{"formula": "TiNbCu3", "sg": "I4mm", "case": "sheared by +0.75% between the [110] and [001] axes", "xc": "GGA-PBEsol", "magnetic moment [μ_B/atom]": 0.04}
{"formula": "Sc2TiBiO6", "sg": "R3", "case": "+2.4% biaxial strain parallel to (11-20)", "xc": "GGA-PBEsol", "magnetic moment [μ_B/atom]": 0.10}
{"formula": "TaMn2", "sg": "P63/mmc", "xc": "LDA", "magnetic moment [μ_B/atom]": 0.00}
{"formula": "Heusler Ni2MnSn", "case": "-1.6% biaxial strain parallel to (111)", "xc": "LDA", "magnetic moment [μ_B/atom]": 0.91, "experiment": "unstrained Ni2MnSn (L2_1 Heusler, Fm-3m): saturation moment per atom 1 μB (3 K, SQUID M(H) extrapolated from 7 T)"}
{"formula": "C14 TiZn2", "xc": "LDA", "magnetic moment [μ_B/atom]": 0.33}
{"formula": "spinel ZnCr2O4", "case": "moments aligned ferromagnetically", "xc": "PBEsol+U", "magnetic moment [μ_B/atom]": 0.86}
{"formula": "L12 Fe3Ni", "xc": "r²SCAN", "magnetic moment [μ_B/atom]": 2.28}
{"formula": "spinel ZnCr2Se4", "xc": "LDA", "magnetic moment [μ_B/atom]": 0.86, "experiment": "saturation moment per atom 0.82 μB (spinel, in a saturating field, 5 K, magnetometry)"}
{"formula": "ordered Ba0.5Sr0.5MnO3", "sg": "P-6m2", "case": "collinear AFM, moments changing sign from one (0001) plane to the next", "xc": "GGA-PBE", "magnetic moment [μ_B/atom]": 0.00}
{"formula": "Eu2Re3Os", "sg": "P63/mmc", "xc": "PBE+U", "magnetic moment [μ_B/atom]": 2.32}
{"formula": "MnFeV2O7", "sg": "C2", "xc": "HSE", "magnetic moment [μ_B/atom]": 0.82}
{"formula": "CrBr2", "sg": "P42/mnm", "case": "under 3 GPa", "xc": "r²SCAN+rVV10", "magnetic moment [μ_B/atom]": 1.33}